Simulation summary

| Crystal | Symmetry | System | Theory | Result | experiment |
|---|---|---|---|---|---|
| CoNiCu3 | Imm2 | at 10 GPa | OFR2 | DOS near E_F (about ±0.2 eV) 0.713 states/eV per atom; spin polarisation of the electronic states near the Fermi level -48.77 %; largest on-site spin moment 1.640 μ_B | - |
| Ag2MgS4Sn | P-42m, tetragonal | - | PET-OMAD-S (machine-learned potential) | volume 23.2 Å³ per atom | - |
| dimanganese nitride | P-31m, trigonal | uud state | DFT (PBEsol) | calculated VBM–CBM gap 0.00 eV | - |
| Al2Co2CuIrMn2 | P-4m2, tetragonal | ordering with P-4m2 symmetry, 67% of pairs unlike | vdW-DF2 | DOS near E_F (about ±0.4 eV) 0.626 states/eV per atom; spin polarisation of the electronic states near the Fermi level 28.17 %; largest on-site spin moment 2.896 μ_B | - |
| cubic FeGaMn2 | - | - | mBEEF | DOS near E_F (about ±0.2 eV) 0.669 states/eV per atom; mean magnitude of the group velocity on the Fermi surface 2.335 10⁵ m/s; spin polarisation of the electronic states near the Fermi level 29.44 %; largest on-site spin moment 3.400 μ_B | - |
| CuHfPd | I4mm, tetragonal | - | HISS | calculated VBM–CBM gap 0.00 eV | - |
| Br6C2CaO6S2 | R-3, rhombohedral | - | SevenNet-0+D3(BJ) (machine-learned potential) | ΔH_f -0.99 eV/atom | - |
| calcium thioaluminate | I422, tetragonal | - | MS2 | direction-averaged hole mass m_h (harmonic mean) 1.166 m_e | - |
| SrNb2O6 | P-31m | -1.6% biaxial strain in the (0001) plane | HSE06 hybrid DFT | calculated VBM–CBM gap 5.45 eV | unstrained SrNb2O6 (P21/c): band gap 4.18 eV (powder, UV-vis diffuse reflectance absorption edge) |
| W5Mo | C2/m | - | r2SCAN meta-GGA | a-axis length 10.02 Å; b lattice parameter 3.172 Å; cell length c 6.344 Å; crystallographic density D_x 17.64 g/cm³; mean nearest-neighbor separation 2.744 Å; β angle of the conventional unit cell 108.5 degrees | - |
| Hf3Sn2 | P4/mbm, tetragonal | - | r2SCAN meta-GGA | compression modulus 121 GPa | - |
| Ga2B3N5 | Cm | - | HSE06 hybrid DFT | a-axis length 9.160 Å; b lattice parameter 2.767 Å; cell length c 6.929 Å; crystallographic density D_x 5.171 g/cm³; mean nearest-neighbor separation 1.634 Å; β angle of the conventional unit cell 117.8 degrees | - |